First-principles data

Formula; Space group; System; Functional; Remark; Result; expt.
monoclinic TiSb3P; Pm; [010] axis strained uniaxially by +2%; optPBE-vdW; doubtful; energy relative to the unstrained cell 2.566 meV/atom; -
VPdGa; P63/mmc; -; HSE06 hybrid DFT; "not the ground state; doubtful"; volume 14.1 Å³/atom; -
rhombohedral Fe5Al2C3; R-3m; -; SevenNet-l3i5 (machine-learned potential); -; "shear modulus (Hill average) 56.57 GPa; Young's modulus (Hill average) 153.7 GPa; elastic constant C11 271.6 GPa; elastic constant C12 151.1 GPa; elastic constant C13 149.1 GPa; elastic constant C33 207.2 GPa"; -
tetragonal Ta4RuFe3; P4/mmm; -; DFT (PBEsol); -; "density of states within about 0.2 eV of the Fermi level 0.760 states/eV per atom; spin polarisation near the Fermi level 54.57 %; shear modulus (Hill average) 74.05 GPa; Young's modulus (Hill average) 201.9 GPa; elastic constant C11 342.2 GPa; elastic constant C12 189.4 GPa"; -
tetragonal FeRh2Ge; I4/mmm; parallel spin alignment; DFT (PBEsol); -; "lattice constant a 3.953 Å; lattice constant c 6.745 Å; density 10.53 g/cm³; mean distance to the nearest neighbour 2.598 Å"; -
monoclinic LaPd4Al3; C2/m; (0001) plane strained biaxially by -2%; DFT (PBEsol); doubtful: it relaxed to a cell whose proportions differ from the given one's by over 8%; volume 17.0 Å³/atom; -
monoclinic Cd4Zn2S3Te3; Cm; (001) plane strained biaxially by -1%; HSE06 hybrid DFT; -; "calculated smallest direct gap 0.994 eV; energy relative to the unstrained cell 1.977 meV/atom; mean in-plane stress, positive in tension -0.986 GPa"; -
tetragonal Ge2Hg2STe3; P4/mmm; -; DFT (PBEsol); -; formation energy -0.07 eV/atom; -
trigonal BaIrGeO6; P312; (0001) plane strained biaxially by +1%; N12; -; magnetic moment 0.29 μB/atom; -
pyrite-type SiN2; -; [001] axis strained uniaxially by -2.4%; r2SCAN meta-GGA; -; electron effective mass 0.66 m_e; -
tetragonal Hf2FeCu; P4/mmm; -; r2SCAN meta-GGA; -; bulk modulus 158 GPa; -
triclinic C6H6In2F2Se4; P-1; at a pressure of 1 GPa; CHGNet 0.3.0+D3(BJ) (machine-learned potential); -; volume 14.6 Å³/atom; -
trigonal Mg5HgS4Se2; P3m1; (11-20) plane strained biaxially by -3%; HSE06 hybrid DFT; -; volume 23.7 Å³/atom; -
monoclinic RbKCu4Cl4I2; Pm; -; HSE06 hybrid DFT; -; formation energy -1.06 eV/atom; -
orthorhombic Au2GeS3; Imm2; -; r2SCAN meta-GGA; -; density of states within about 0.2 eV of the Fermi level 0.217 states/eV per atom; -
monoclinic C12H16CdN2S8; C2/m; -; rVV10; -; formation energy -0.08 eV/atom; -
A15 Mo3Pt; Pm-3n; -; LDA (VWN); -; density of states within about 0.2 eV of the Fermi level 1.058 states/eV per atom; -
Li2Si3O7; Pbcm; +1.6% uniaxial strain along [100]; r²SCAN+rVV10; -; volume 11.9 Å³/atom; unstrained Li2Si3O7 (Pbcm): volume 11.95 Å³/atom (298 K, diffraction)
trigonal TiMn2Se6; P-3m1; at a pressure of 4 GPa; HSE12; -; largest spin moment on one atom 3.789 μB; -
tetragonal YRh2B2C; I4/mmm; -; optB88-vdW; -; volume 12.4 Å³/atom; -
Ag2SrSnSe4; I-42m; -; DFT (PBEsol); without LO-TO splitting; highest zone-center phonon 231 cm-1; -
rhombohedral In2Al3N3P2; R3m; -; SevenNet-0 (machine-learned potential); doubtful: it relaxed to a cell whose proportions differ from the given one's by over 8%; volume 15.9 Å³/atom; -
rhombohedral BaAl2ZrO6; R32; at a pressure of 12 GPa; r2SCAN meta-GGA; -; change in volume -5.691 %; -
monoclinic Mg4NiO5; C2/m; parallel spin alignment; PBEsol+SOC; -; magnetic moment 0.20 μB/atom; -
triclinic ZnCd4S4Se; P1; [010] axis strained uniaxially by -0.5%; Stillinger-Weber (force field); -; "energy relative to the unstrained cell 0.182 meV/atom; uniaxial stress, positive in tension -0.447 GPa"; -
YCo2Si2; I4/mmm; at 20 GPa; r²SCAN+rVV10; -; calculated band gap 0.00 eV; -
Na2UO4; I4/mmm; -; r2SCAN meta-GGA; -; "lowest optical phonon at the zone centre (negative if imaginary) -47.21 cm⁻¹; mean electronic relative permittivity 3.568; long-wavelength refractive index (mean over directions) 1.889; birefringence (extraordinary less ordinary index) -0.263"; -
cubic Ge7C; P-43m; -; MACE-MPA-0 (machine-learned potential); -; volume 19.9 Å³/atom; -
trigonal Au4Ga3Pb3; P3m1; -; r2SCAN meta-GGA; -; formation energy -0.12 eV/atom; -
tetragonal CoNi2Al; P4/mmm; -; MS-B86bl; -; formation energy -0.39 eV/atom; -
cubic silver tetracyanoborate; P-43m; -; GAM; -; "onset of strong absorption (10 per μm) 4.717 eV; reflectance at 589 nm 6.269 %; refractive index at 589 nm 1.668; extinction coefficient at 589 nm 0.000; refractive index at 193 nm 2.007; extinction coefficient at 193 nm 0.014"; -
La2Al3LuO9; P3m1; -; SevenNet-0 (machine-learned potential); -; volume 12.0 Å³/atom; -